DFT results

Calculations on Sr20Ge11 (space group Amm2) with r²SCAN yield a bulk modulus B of 31 GPa. Calculations on HgCdBe2Te4 (space group I-4) with r²SCAN+rVV10 yield a bulk modulus B of 51 GPa. With r²SCAN, we obtain for CdO (space group Fm-3m) a bulk modulus B of 149 GPa. Experiment gives it a bulk modulus of 150 GPa (powder, high-pressure X-ray diffraction). With r²SCAN+U, we obtain for alpha-copper(II) orthovanadate (space group P-1) a bulk modulus B of 78 GPa. In the lab, it shows a bulk modulus of 52 GPa (high-pressure synchrotron X-ray diffraction). With r²SCAN, we obtain for rock-salt MgS (space group Fm-3m) a bulk modulus B of 80 GPa. In the lab, it shows a bulk modulus of 78.9 GPa. Calculations on Mg3Ca3Te2O12 (space group Ia-3d) with r²SCAN+rVV10 yield a bulk modulus B of 114 GPa. With r²SCAN, we obtain for Ba2Sc2(B2O5)(BO3)2 (space group C2/c) a bulk modulus B of 99 GPa. With r²SCAN+rVV10, we obtain for MoSnTiO7 (space group P21/c) a bulk modulus B of 100 GPa. Calculations on Ta10Te5Se13 (space group Cm) with r²SCAN+rVV10 yield a bulk modulus B of 71 GPa. Calculations on Mg2Lu (space group Fd-3m) with r²SCAN yield a bulk modulus B of 48 GPa. With r²SCAN, we obtain for Cu3FeBa2As4 (space group P42/mcm) a bulk modulus B of 63 GPa. Calculations on MnTa48Si15 (space group P1) with r²SCAN yield a bulk modulus B of 219 GPa.